Simulation summary

corundum-type Co4Nb2O9
functional: HSE06+D3
remark: D3 may have made this false
lattice constant a: 5.135 angstrom
c: 13.985 angstrom
experiment: a = 5.168, c = 14.127 Å (corundum-type trigonal, 300 K, X-ray powder diffraction)

Ti2AlN in P63/mmc
functional: HSEsol
lattice constant a: 2.942 angstrom
c: 13.490 angstrom
experiment: a = 2.999, c = 13.65 Å

AgTe in Pnma
functional: PBE0
lattice constant a: 20.360 angstrom
lattice constant b: 8.914 angstrom
c: 4.735 angstrom
experiment: a = 20.1, b = 8.882, c = 4.614 Å (diffraction, on the paper's own axes)

Ruddlesden-Popper Ba3S7Zr2 in P4_2/mnm, tetragonal
functional: BEEF-vdW
lattice constant a: 7.164 angstrom
c: 25.572 angstrom
experiment: a = 7.071, c = 25.418 Å (n=2 Ruddlesden-Popper, tetragonal, single crystal, 100 K, single-crystal X-ray diffraction)

half-Heusler NiSbY
functional: PBE+U
lattice constant a: 6.381 angstrom
experiment: a = 6.312 Å (diffraction)

B4Nd in P4/mbm, tetragonal
functional: r²SCANh
lattice constant a: 7.230 angstrom
c: 4.117 angstrom
experiment: a = 7.22, c = 4.102 Å

Cs2CrO4 in Pnma
functional: LDA
lattice constant a: 8.192 angstrom
lattice constant b: 6.063 angstrom
c: 10.842 angstrom
experiment: a = 8.363, b = 6.226, c = 11.135 Å (diffraction, on the paper's own axes)

C15 Co2Ta
functional: BEEF-vdW
lattice constant a: 6.748 angstrom
experiment: a = 6.761 Å (C15, 298 K)

Si-wadeite (K2O9Si4)
functional: BEEF-vdW
lattice constant a: 6.716 angstrom
c: 9.626 angstrom
experiment: a = 6.612, c = 9.51 Å (diffraction)

2-MnP4
functional: vdW-DF2
lattice constant a: 5.276 angstrom
lattice constant b: 6.027 angstrom
c: 6.046 angstrom
interaxial angle alpha: 106.94 °
unit cell parameter beta: 115.91 °
angle between the a and b axes: 93.51 °
experiment: a = 5.861, b = 5.104, c = 5.836 Å (diffraction, on the paper's own axes)

anatase (O2Ti)
functional: PBE+D3
lattice constant a: 3.788 angstrom
c: 9.569 angstrom
experiment: a = 3.784, c = 9.515 Å (anatase)

AgCs2S4V in Fddd, orthorhombic
functional: r2SCAN
lattice constant a: 5.845 angstrom
lattice constant b: 14.144 angstrom
c: 24.481 angstrom
experiment: a = 5.846, b = 13.943, c = 24.241 Å (on the paper's own axes)